Calculated properties

With DFT-PBEsol, we obtain for cubic lithium zinc nitride (LiZnN) (F4̄3m, cubic) an a-axis lattice constant of 4.851 Å. Measurements on it find a = 4.877 Å (fluorite type).
With PBE0, we obtain for orthorhombic yttrium tritelluride (YTe₃) (Cmcm, orthorhombic) an a-axis lattice constant of 4.295 Å, a unit-cell edge length b of 26.263 Å and a c of 4.319 Å.
Calculations on geikielite (magnesium titanate) (R3̄, rhombohedral) with AM05 yield an a-axis lattice constant of 5.055 Å and a c of 13.897 Å. Experiment gives it a = 5.054, c = 13.905 Å (geikielite, powder, 298 K, after cooling from 890 C, X-ray diffraction).
Calculations on chalcopyrite AgGaS2 (I-42d) with BLYP yield an a-axis lattice constant of 5.901 Å and a c of 10.838 Å. Measurements on it find a = 5.755 Å.
With DFT-r2SCAN, we obtain for rutile nickel fluoride an a-axis lattice constant of 4.650 Å and a c of 3.069 Å. Experiment gives it a = 4.651, c = 3.084 Å (diffraction).
Calculations on cubic Pd₃Li₂B (P4₃32, cubic) with r2SCAN+rVV10 yield an a-axis lattice constant of 6.749 Å. Experimentally, Pd3Li2B (P4332) has a = 6.753 Å (diffraction).
Calculations on orthorhombic NaInTe₂O₆ (Pbca, orthorhombic) with rev-vdW-DF2 yield an a-axis lattice constant of 8.180 Å, a unit-cell edge length b of 13.714 Å and a c of 10.767 Å. Experimentally, it has a = 8.265, b = 13.568, c = 10.673 Å (298 K, diffraction, on the paper's own axes).
With BLYP, we obtain for tetragonal Tl₂TeBr₆ (P4/mnc, tetragonal) (remark: it relaxed far from the starting structure) an a-axis lattice constant of 8.037 Å and a c of 11.544 Å. Experiment gives it a = 7.468, c = 10.682 Å (diffraction).
Calculations on La2O2(SO4) (C2/c) with r2SCAN+rVV10 yield an a-axis lattice constant of 14.352 Å, a unit-cell edge length b of 4.270 Å, a c of 8.349 Å and a β of 107.02 degrees. When it is measured, a = 14.349, b = 4.285, c = 8.386 Å (powder, neutron and X-ray diffraction, on the paper's own axes).
With HSEsol, we obtain for rock salt samarium monotelluride (valence configuration includes 4f) an a-axis lattice constant of 6.548 Å. In experiments on SmTe (Fm-3m), a = 6.594 Å (cubic).
With PBE+D3, we obtain for monoclinic Li₂WO₆Te (P2₁/c, monoclinic) an a-axis lattice constant of 5.370 Å, a unit-cell edge length b of 12.986 Å, a c of 8.490 Å and a β of 125.24 degrees.
Calculations on orthorhombic SnGaKSe₄ (I222, orthorhombic) with optB88-vdW yield an a-axis lattice constant of 6.520 Å, a unit-cell edge length b of 8.161 Å and a c of 8.173 Å.
With SCAN, we obtain for monoclinic gallium telluride an a-axis lattice constant of 18.039 Å, a unit-cell edge length b of 4.089 Å, a c of 10.708 Å and a β of 106.56 degrees. Measurements on it find a = 17.404, b = 4.077, c = 10.456 Å (on the paper's own axes).
With vdW-DF3-opt2, we obtain for palladium cobaltate delafossite an a-axis lattice constant of 2.834 Å and a c of 17.759 Å. Experimentally, it has a = 2.83, c = 17.743 Å (delafossite).
With DFT-PBEsol, we obtain for Sn2Ta2O7 (Fd-3m) an a-axis lattice constant of 10.600 Å. When Sn2Ta2O7 (Fd-3m) is measured, a = 10.475 Å (pyrochlore, powder).
Calculations on ZrSiO4 (I41/amd) with revPBE+D3 yield an a-axis lattice constant of 6.627 Å and a c of 6.013 Å. When ZrSiO4 (I41/amd) is measured, a = 6.59, c = 5.99 Å (zircon).
With OFR2, we obtain for alpha-beryllium bromide an a-axis lattice constant of 5.567 Å, a unit-cell edge length b of 10.424 Å and a c of 5.525 Å. Experiment gives BeBr2 (Ibam) a = 5.569, b = 10.405, c = 5.543 Å (diffraction, on the paper's own axes).
With BLYP, we obtain for B2 GaRh an a-axis lattice constant of 3.095 Å. When it is measured, a = 3.006 Å (B2).
With DFT-r2SCAN, we obtain for FeSi-type RuGe an a-axis lattice constant of 4.855 Å. In the lab, it shows a = 4.85 Å (cubic).
With HSE06+D3, we obtain for vulcanite copper monotelluride an a-axis lattice constant of 3.026 Å, a unit-cell edge length b of 4.043 Å and a c of 6.697 Å. When it is measured, a = 3.149, b = 4.086, c = 6.946 Å (on the paper's own axes).
With DFT-PBE, we obtain for tetragonal CeC2 (I4/mmm) an a-axis lattice constant of 3.771 Å and a c of 6.314 Å. Experimentally, it has a = 3.878, c = 6.488 Å (diffraction).
With DFT-r2SCAN, we obtain for Sc₂ZnS₄ thiospinel an a-axis lattice constant of 10.497 Å. Experimentally, it has a = 10.483 Å (spinel).
With PBE0, we obtain for calcite-type nickel carbonate an a-axis lattice constant of 4.597 Å and a c of 14.789 Å. Experimentally, it has a = 4.598, c = 14.723 Å (calcite type, 299 K, X-ray diffraction).
With rev-vdW-DF2, we obtain for delafossite cuprous chromite an a-axis lattice constant of 2.938 Å and a c of 17.343 Å. In the lab, it shows a = 2.977, c = 17.111 Å (delafossite).
With RPBE, we obtain for cubic mercury telluride (HgTe) (F4̄3m, cubic) an a-axis lattice constant of 6.756 Å. In the lab, HgTe (F-43m) shows a = 6.461 Å (zinc-blende).
With vdW-DF3-opt2, we obtain for β-potassium hexafluoroaluminate an a-axis lattice constant of 13.264 Å and a c of 8.574 Å.
Calculations on B2 RuHf with optB88-vdW yield an a-axis lattice constant of 3.237 Å. In experiments on RuHf (Pm-3m), a = 3.233 Å (diffraction).
With OFR2, we obtain for chalcostibite CuSbS2 (Pnma) an a-axis lattice constant of 6.041 Å, a unit-cell edge length b of 3.772 Å and a c of 14.300 Å. Experimentally, it has a = 6.018, b = 3.796, c = 14.495 Å (diffraction, on the paper's own axes).
With PBE0, we obtain for ReCl3 (R-3m) (remark: it relaxed far from the starting structure) an a-axis lattice constant of 10.245 Å and a c of 24.996 Å. In the lab, it shows a = 10.33, c = 20.36 Å (diffraction).
Calculations on monoclinic manganese tungstate (MnWO₄) (P2/c, monoclinic) with revTPSS yield an a-axis lattice constant of 4.765 Å, a unit-cell edge length b of 5.736 Å, a c of 4.990 Å and a β of 91.15 degrees. In the lab, it shows a = 4.824, b = 5.75, c = 4.99 Å (on the paper's own axes).
With DFT-PBEsol, we obtain for rhombohedral antimony triiodide (R3̄, rhombohedral) an a-axis lattice constant of 7.429 Å and a c of 20.685 Å. Experiment gives SbI3 (R-3) a = 7.485, c = 20.93 Å (trigonal (red), AsI3 type, 298 K, X-ray powder diffraction).
Calculations on B2 NiAl (Pm-3m) with r2SCAN+D3 yield an a-axis lattice constant of 2.848 Å. In experiments on NiAl (Pm-3m), a = 2.88 Å.